Simulation summary

| compound | symmetry | case | functional | remark | result | expt. |
|---|---|---|---|---|---|---|
| Zn2SSe | P3m1 | -3.6% biaxial strain in the (0001) plane | GGA-PBEsol | - | conduction-band effective mass 0.13 m₀ | - |
| Li₂Ga | Cmcm | biaxially strained by +1.5% in the (010) plane | r²SCAN | doubtful | unit-cell parameter b 9.255 Å; mean NN distance 2.643 Å; min. Li–1NN distance 2.655 Å; out-of-plane strain normal to (010) -0.878 % | Li2Ga (Cmcm): a = 4.562, b = 9.542, c = 4.364 Å (X-ray diffraction, on the paper's own axes) |
| HfNbN₂ | Imma | - | GGA-PBEsol | - | cell volume per atom 10.9 Å^3/atom | - |
| HfZrO4 | P-4m2 | +1.5% biaxial strain in the (001) plane | GGA-PBEsol | - | energy relative to the unstrained structure 8.455 meV/atom; ⟨σ∥⟩ (tension positive) 8.463 GPa | - |
| CrMoN₂ | P3̄m1 | - | r²SCAN | doubtful | density of states N(E) averaged over approximately EF ± 0.2 eV 0.655 states/eV per atom; average Fermi velocity 4.538 10⁵ m/s | - |
| NiAuPd₂In₂ | P3m1 | - | WC | - | calculated bandgap 0.00 eV | - |
| NaHZnP2O7 | P-1 | - | GGA-PBE | - | cell volume per atom 11.4 Å^3/atom | volume = 10.75 Å³/atom (diffraction) |
| A15 Ta₃Ge | - | - | r²SCAN+rVV10 | - | density of states N(E) averaged over approximately EF ± 0.2 eV 1.009 states/eV per atom | - |
| ordered Cd₀.₇₅Hg₀.₂₅Se | P4̄3m | - | GGA-PBEsol | - | lowest optical-branch frequency at the BZ center (negative for an imaginary mode) 28.25 cm-1 | - |
| TaWCN | R3m | [0001] axis strained uniaxially by +3% | TPSS | - | density of states N(E) averaged over approximately EF ± 0.2 eV 0.298 states/eV per atom; average Fermi velocity 6.808 10⁵ m/s | - |
| Ge3Hf3N8 | P-6 | - | GGA-PBE | doubtful: it includes the strain energy of another functional's geometry | enthalpy of formation -0.62 eV/atom | - |
| ordered PtS₁.₅Se₀.₅ | P3m1 | - | PBE+D3(BJ) | doubtful: the gap is so narrow that the bands may be inverted | directionally averaged hole effective mass (harmonic mean) 1.083 m₀ | - |
| Si₂GeO₆ | C2 | - | GGA-PBEsol | - | cell volume per atom 13.1 Å^3/atom | - |
| MnCoB₂ | Pmn2₁ | [100] axis strained uniaxially by -1% | GGA-PBEsol | - | density of states N(E) averaged over approximately EF ± 0.2 eV 0.527 states/eV per atom; spin polarization around the Fermi energy -43.25 %; maximum spin magnetic moment on a single atom 1.656 Bohr magnetons; energy relative to the unstrained structure 0.928 meV/atom; uniaxial stress (+ tensile, − compressive) -3.671 GPa | - |
| lithium fluoride | - | under an applied pressure of 10 GPa | GW (G0W0@PBE) | - | calculated bandgap 14.99 eV | LiF (rock salt, Fm-3m) at ambient pressure: band gap = 13.7 eV (mostly low-temperature values) |
| InGaP2 | Cm | at 1 GPa | HSE06@PBE | - | calculated bandgap 1.97 eV | Ga0.5In0.5P (alloy, F-43m) at ambient pressure: band gap = 1.9 eV (298 K, direct, random alloy (disordered Ga/In)) |